{"compound": "cubic FeCo₇", "space_group": "Fm3̄m", "method": "r²SCAN", "formation energy [eV/atom]": -0.01}
{"compound": "tetragonal Ti₂MoCu", "space_group": "P4/mmm", "method": "r²SCAN", "formation energy [eV/atom]": -0.13}
{"compound": "hexagonal Cs₆HfS₄", "space_group": "P6₃mc", "method": "r²SCAN+rVV10", "formation energy [eV/atom]": -1.32}
{"compound": "Gd3SbO7", "space_group": "Cmcm", "method": "r²SCAN", "formation energy [eV/atom]": -3.16}
{"compound": "wurtzite ZnTe", "space_group": "P6₃mc", "observed": "ZnTe (F-43m): formation enthalpy -119.2 kJ/mol (experimental value from handbooks)", "method": "r²SCAN+rVV10", "formation energy [eV/atom]": -0.53}
{"compound": "monoclinic CaSmMgNbO₆", "space_group": "Pc", "method": "r²SCAN", "formation energy [eV/atom]": -3.32}
{"compound": "orthorhombic CaNi₂Cu₃", "space_group": "Cmmm", "method": "r²SCAN", "formation energy [eV/atom]": -0.11}
{"compound": "orthorhombic KCuS", "space_group": "Pnma", "method": "HSE", "formation energy [eV/atom]": -0.89}
{"compound": "monoclinic Al₃BN₄", "space_group": "Cm", "method": "r²SCAN+rVV10", "formation energy [eV/atom]": -1.36}
{"compound": "orthorhombic Cs₂WO₄", "space_group": "Pnma", "method": "HSE", "formation energy [eV/atom]": -2.20}
{"compound": "LiMgPtSn", "space_group": "F-43m", "method": "r²SCAN+rVV10", "formation energy [eV/atom]": -0.70}
{"compound": "orthorhombic MgZr₂O₅", "space_group": "Cmcm", "method": "HSE", "formation energy [eV/atom]": -3.37}